DFT results

[DFT-PBEsol] MoN₂ (P-6m2, No. 187) (remark: without LO-TO splitting): top optical phonon = 1102 cm-1
[DFT (LDA)] Zn₆TiO₈ (Fm-3m, No. 225): calculated smallest direct gap = 1.440 eV
[LDA (VWN)] Sn₃S (R-3c, No. 167): density of states within about 0.2 eV of the Fermi level = 0.521 states/eV per atom
[DFT-r2SCAN] HgCd₃Se₂Te₂ (Cmm2, No. 35) (remark: without LO-TO splitting): top optical phonon = 172 cm-1
[DFT-PBEsol] CaMgAuAl (Cmc2₁, No. 36): calculated band gap = 0.0 eV
[r2SCAN+SOC] YHf₂Al₆ (P6/mmm, No. 191): energy of formation = -0.4 eV/atom
[DFT-HSE06] zinc-blende GaN, +0.75% strain applied along the [111] axis: calculated band gap = 2.9 eV; vs measured: unstrained GaN (zincblende, F-43m): band gap 3.3 eV (0 K, direct)
[DFT-r2SCAN] Ni₃S (Cmcm, No. 63), (001) in-plane biaxial strain of +4.5%: density of states within about 0.2 eV of the Fermi level = 1.065 states/eV per atom, energy relative to the unstrained cell = 26.73 meV/atom, mean in-plane stress, positive in tension = 7.995 GPa
[PET-MAD-S 1.6 (machine-learned potential)] SrRh2P2 (P3221) (remark: without LO-TO splitting): top optical phonon = 444 cm-1
[DFT-r2SCAN] TlInCd₂F₄Cl₂ (I4mm, No. 107): lattice constant a = 6.260 Å, lattice constant c = 10.78 Å, density = 5.430 g/cm³, mean distance to the nearest neighbour = 2.407 Å, shortest distance from Cd to its first shell of neighbours = 2.240 Å, longest distance from Cd to its first shell of neighbours = 2.534 Å
[DFT-r2SCAN] Sc₂InAlN₄ (P4mm, No. 99): energy of formation = -1.3 eV/atom
[PET-MAD-S 1.6 (machine-learned potential)] CdInGaTe₂S₂ (P1, No. 1): energy of formation = -0.7 eV/atom
[TASK] YCO (C2/m, No. 12): calculated smallest direct gap = 4.082 eV
[DFT-HSE06] perovskite CsCaCl₃: calculated smallest direct gap = 6.864 eV
[optB88-vdW] ZrTiGe (I4/mmm, No. 139): energy of formation = -0.7 eV/atom
[DFT-PBEsol] Al₂Ga₂PAsSb₂ (Amm2, No. 38): volume = 25 Å³/atom
[DFT (LDA)] Y₃IrZn₂Al₃ (P-62m, No. 189): calculated band gap = 0.0 eV
[DFT-HSE06] TiMoGe₂Si₂ (F222, No. 22): volume = 14 Å³/atom
[DFT-HSE06] Ni₂AuAg (Fm-3m, No. 225): calculated band gap = 0.0 eV
[DFT-HSE06] Sc2GeS (R-3m): bulk modulus = 84 GPa
[MS-PBEl] rock-salt YAs: volume = 25 Å³/atom; vs measured: volume 24.21 Å³/atom (diffraction)
[DFT-PBEsol] K₂TlGaSe₆ (Cm, No. 8): calculated band gap = 0.2 eV
[DFT-PBEsol] ordered Hg₀.₂₅Mg₀.₇₅Te (Amm2, No. 38), -1% strain applied along the [001] axis: lowest optical phonon at the zone centre (negative if imaginary) = 23.45 cm⁻¹
[DFT-r2SCAN] Mg₃Hf₂TiIr₃Ga₃ (Imm2, No. 44), (001) in-plane biaxial strain of +1.2%: static permittivity = 34